DFT results

With r2SCAN, we obtain for rhombohedral Cu2Cd3P10 (R3m) a modulus of elasticity in shear of 47 GPa and an E-modulus of 115 GPa.
Calculations on Ti3SbN (Imma) with r2SCAN yield a bulk modulus of 169 GPa.
With HSE06, we obtain for monoclinic MgZn2Se3 (Cc) a computed lowest direct bandgap of 2.73 eV, a computed E_g^SOC of 2.60 eV, a ρ_calc of 4.48 g cm⁻³ and an energy above the lowest-energy combination of other phases of 11 meV per atom.
Calculations on R-diniobium pentoxide (C2/m) with G0W0 with the Bethe-Salpeter equation (from r2SCAN) yield a G0W0-BSE energy of the first direct exciton of 3.85 eV and a computed binding energy of the exciton associated with the optical gap of 1.02 eV.
Calculations on trigonal ordered CdTe0.8Se0.2 (P3m1) with r2SCAN+rVV10 yield a magnetic moment of 0.00 μB/atom.
Calculations on monoclinic SrMo2TeO9 (P21) with GW (G₀W₀@HSE06) yield a computed electronic band gap of 5.12 eV.
With r2SCAN, we obtain for the orthorhombic MnZnGe (001) surface (Cmcm) a surface energy γ of 0.76 J/m².
Calculations on tetragonal ordered ZnSe0.75S0.25 (I-42m) with HSE06 yield a computed electronic band gap of 2.62 eV.
Calculations on hexagonal Hf5AuSn3 (P63/mcm) (spin-unpolarized) with r2SCAN yield an atomic volume of 21.0 A^3/atom.
Calculations on trigonal Li2Sn(OH)6 (lithium hexahydroxostannate) (P-31m) with r2SCAN yield a ρ_calc of 3.17 g cm⁻³, an energy above the lowest-energy combination of other phases of 44 meV per atom and an atomisation energy per atom of 3.93 eV/atom.
Calculations on rhombohedral NbNi (R-3m) with r2SCAN (remark: the magnetic order is undecided) yield a magnetic moment of 0.13 μB/atom.
With r2SCAN, we obtain for the trigonal SrZn2As2 (10-11) surface (P-3m1) an ionization potential of 3.78 eV.
Calculations on orthorhombic Ca4NiZn3 (Pmm2) with r2SCAN yield a ρ_calc of 3.45 g cm⁻³, an energy above the lowest-energy combination of other phases of 17 meV per atom, an atomisation energy per atom of 2.38 eV/atom and a Fermi-level density of states of 0.67 per eV per atom.
Calculations on tetragonal LiPN2 (I-42d) with AMSET (on r2SCAN's bands) yield an electron drift mobility in the PV cell of 320.8 cm²/Vs and a hole mobility μ_p in the solar cell of 63.4 cm²/Vs.
Calculations on tetragonal ZnBeO2 (I-42d) with r2SCAN, harmonic yield a r2SCAN-calculated lowest optical vibrational frequency at Γ (minus sign for imaginary modes) of 174 1/cm, a largest vibrational wavenumber at the Brillouin-zone centre (r2SCAN, LO shift omitted) of 722 1/cm, a lowest cell-doubling phonon frequency (r2SCAN, negative if imaginary) of 114 1/cm, a largest imaginary phonon frequency (r2SCAN, given as negative, 0 if none) of 0 1/cm, a maximum phonon wavenumber at the r2SCAN level of 903 1/cm and a ⟨ω_ph⟩ (r2SCAN) of 464 1/cm.
Calculations on hexagonal Cs3NbCl8 (P63mc) with r2SCAN+rVV10 yield a magnetic moment of 0.00 μB/atom.
Calculations on monoclinic VMn3P4 (Pm) with r2SCAN yield a computed electronic band gap of 0.00 eV.
With r2SCAN, we obtain for orthorhombic NaCdVO4 (Cmcm) a bulk modulus of 91 GPa.
With r2SCAN, we obtain for the (121) surface plane of orthorhombic Ni3B (trinickel boride) (Pnma) (spin-unpolarized) a vacuum work function of 5.07 eV.
Calculations on anti-K2NiF4-type Sr4Sb2O with r2SCAN yield an atomic volume of 30.6 A^3/atom.
Calculations on scheelite-type BaMoO4 (I41/a) with the RPA on the volume (on r2SCAN's orbitals) yield a V_RPA of 16.70 A^3/atom. When BaMoO4 (I41/a) is measured, the volume is 16.67 Å³/atom (298 K, diffraction).
With r2SCAN, we obtain for orthorhombic Mn8Ge (Fmmm) (remark: the magnetic order is undecided) a magnetic moment of 0.00 μB/atom.
Calculations on orthorhombic NbVO4 (Pbcn) with r2SCAN yield an enthalpy of formation of -2.81 eV/atom.
Calculations on cubic VW3 (Fm-3m) with r2SCAN yield a magnetic moment of 0.00 μB/atom.
With r2SCAN, we obtain for GaAs (gallium monoarsenide) a magnetic moment of 0.00 μB/atom.
With r2SCAN+U, we obtain for orthorhombic MnSbO3 (Pnma) a computed electronic band gap of 1.61 eV.
With r2SCAN+rVV10, we obtain for the (201) surface plane of orthorhombic POBr3 (phosphoryl tribromide) (Pnma) a surface energy γ of 0.14 J/m².
With r2SCAN+rVV10, we obtain for the trigonal GeSiTe3 (10-13) surface (P-31m) a vacuum work function of 4.92 eV.
Calculations on the (001) surface of MoZnAl2 (I-4m2) with r2SCAN yield a surface energy γ of 2.12 J/m².
Calculations on LaRhPdGe2 (P4/nmm) with r2SCAN yield a bulk modulus of 129 GPa.
Calculations on trigonal K2S2O6 (potassium dithionate) (P321) with HSE06 yield a computed electronic band gap of 7.01 eV.
With r2SCAN+rVV10, we obtain for the trigonal BaSiTeO6 (10-11) surface (P312) (remark: may be polar) a surface energy γ of 1.05 J/m².